| compound | space group | system | theory | remark | calculated E_g [eV] | experimental value |
|---|---|---|---|---|---|---|
| HfNbCSn(11-20) surface | P-3m1 | 6.5 Å thick | GGA-PBEsol | - | 0.00 | - |
| InGa4BP6 | Cm | - | LAK | - | 1.13 | - |
| ScAg4(110) surface | I4/m | 9.2 Å thick | r2SCAN+SOC | - | 0.00 | - |
| Sr3GeO | Imma | - | OFR2 | - | 0.38 | - |
| platinum monoboride | - | (11-20) surface slab, approx. thickness 9 Å, Ag instead of the outermost Pt | HSE | - | 0.00 | - |
| Sr3Au2Sn2(001) surface | C2/m | 22.7 Å thick | HSE | - | 0.00 | - |
| PdAl3(100) surface | Pnma | 16.8 Å thick | HSE | - | 0.00 | - |
| Ag2In | - | (101) surface slab, t_film ≈ 8 Å, surface ∥ parent {610}_cubic, outermost In → Sn | BEEF-vdW | - | 0.00 | - |
| MgS2 | R-3m | (11-20) surface, 5.9 Å film | r²SCAN | - | 1.44 | - |
| BaRh2In(10-10) surface | P63/mmc | 12.0 Å thick | GGA-PBEsol | - | 0.00 | - |
| Po4S5O3 | P-43m | - | v2-sregTM | doubtful: the gap is so narrow that the bands may be crossed or inverted | 0.09 | - |
| LuCuO3 | R-3c | - | HSE | - | 0.00 | - |
| Ga4Al2AsSb5(100) surface | C2 | 19.2 Å thick | DFT-LDA | - | 0.47 | - |
| WSSe | Pnma | free-standing 2D crystal, layer count 1 | rMS-RPBEl | - | 1.72 | WSSe (P3m1): optical gap = 1.9 eV (film, 1 layer, 0 K, photoluminescence) |
| Cs2Li3At5 | C2/m | - | HSE | - | 3.71 | - |
| GeSi3 | Cmme | - | GGA-PBEsol | doubtful: the gap is so narrow that the bands may be crossed or inverted | 0.04 | - |